{"formula": "Al2B3N5", "sg": "C2", "case": "+3% biaxial strain in the (001) plane", "xc": "PBE0@PBE", "computed energy band gap [eV]": 5.24}
{"formula": "CuAu-ordered Ga₂AsSb", "sg": "P4̄m2", "case": "biaxially strained by +1.2% in the (001) plane", "xc": "PBE0", "remark": "doubtful: the run may have ended in a false, metastable or unconverged electronic or spin state", "computed energy band gap [eV]": 0.17, "experiment": "unstrained GaAs0.5Sb0.5 (alloy, F-43m): band gap 0.81 eV"}
{"formula": "BaHfPt₂", "sg": "Amm2", "xc": "LDA", "computed energy band gap [eV]": 0.00}
{"formula": "LuNaSSe", "sg": "I4₁md", "case": "+1% [110] uniaxial strain", "xc": "PBE0+D3(BJ)-ATM", "computed energy band gap [eV]": 3.58}
{"formula": "MgCdSe₂", "sg": "Pmn2₁", "xc": "PBE+D3", "computed energy band gap [eV]": 1.45}
{"formula": "Sb2S3", "sg": "C2/m", "case": "-3% uniaxial strain along [100]", "xc": "PBE0@PBE", "computed energy band gap [eV]": 1.92, "experiment": "unstrained Sb2S3 (antimonite, Pnma): band gap 1.7 eV"}
{"formula": "alpha-Li₂O", "case": "P = 8 GPa", "xc": "HSE06@PBE", "computed energy band gap [eV]": 6.84, "experiment": "Li2O (Fm-3m) at ambient pressure: optical gap 6.6 eV (optical absorption)"}
{"formula": "Ga₈P₃As₂Sb₃", "sg": "Pm", "case": "+2.4% biaxial strain in (100), no Poisson relaxation", "xc": "PBEsol", "computed energy band gap [eV]": 0.00}
{"formula": "Ga₃As₂Sb", "sg": "I4̄m2", "case": "same cell size and shape as In₃As₂Sb", "xc": "PBEsol", "computed energy band gap [eV]": 0.00}
{"formula": "Y₂Cl₃", "sg": "C2/m", "xc": "HSE06@PBE", "computed energy band gap [eV]": 1.26, "experiment": "optical gap 1.14 eV (at room temperature, from optical reflectance, on a pressed powder)"}
{"formula": "WO3", "sg": "Pm-3m", "case": "-2% biaxial strain in the (110) plane", "xc": "PBEsol", "computed energy band gap [eV]": 0.39, "experiment": "WO3 (P21/c): band gap 2.7 eV (n-type)"}
{"formula": "cubic ZrO2", "sg": "Fm-3m", "case": "at 3 GPa", "xc": "GW (G0W0 from PBE)", "computed energy band gap [eV]": 4.75, "experiment": "ZrO2 (cubic fluorite, Fm-3m) at ambient pressure: band gap 5.8 eV (indirect)"}
{"formula": "Mg₃Cd", "sg": "Pm3̄m", "case": "under uniaxial strain of +2.4% in the [001] direction, other dimensions fixed", "xc": "SCAN", "computed energy band gap [eV]": 0.00}
{"formula": "Ba2SrO3", "sg": "P-3m1", "case": "at 4 GPa", "xc": "TPSS", "computed energy band gap [eV]": 2.47}
{"formula": "NaCl-type MgTe", "case": "biaxially strained by +1% in the (001) plane", "xc": "GW (G0W0 from PBE)", "computed energy band gap [eV]": 1.12, "experiment": "unstrained MgTe (phase not stated): band gap 3.49 eV"}
{"formula": "Ru₃PtRh₂", "sg": "P3m1", "case": "biaxially strained by -1% in the (0001) plane", "xc": "PBEsol", "computed energy band gap [eV]": 0.00}